Computed values

[DFT-LDA] wurtzite AlAs: atomic volume = 22 A^3/atom; vs experiment: AlAs (F-43m): volume 22.67 Å³/atom (diffraction)
[DFT-LDA] 4H-SiC in P63mc: atomic volume = 10 A^3/atom; vs experiment: SiC (24-layer polytype, R3m): volume 10.37 Å³/atom (diffraction)
[r2SCAN meta-GGA] Cs3MgBr5 in I4/mcm: atomic volume = 40 A^3/atom
[r2SCAN meta-GGA] NiTi austenite: atomic volume = 13 A^3/atom; vs experiment: NiTi (P21/m): volume 13.64 Å³/atom (diffraction)
[DFT-LDA] monoclinic ZrO2: atomic volume = 11 A^3/atom; vs experiment: volume 11.74 Å³/atom (diffraction)
[DFT (PBE)] ordered CdSe0.5Te0.5 in R3m, No. 160, biaxial ε_∥ = -2%, (0001) plane: atomic volume = 32 A^3/atom
[DFT (PBE)] ordered In0.5Al0.5N in P3m1, No. 156, ordered, space group P3m1, 12% unlike pairs: atomic volume = 13 A^3/atom
[r2SCAN meta-GGA] hcp Al, biaxial ε_∥ = +0.5%, (0001) plane: atomic volume = 16 A^3/atom; vs experiment: unstrained Al (Fm-3m): volume 16.41 Å³/atom (diffraction)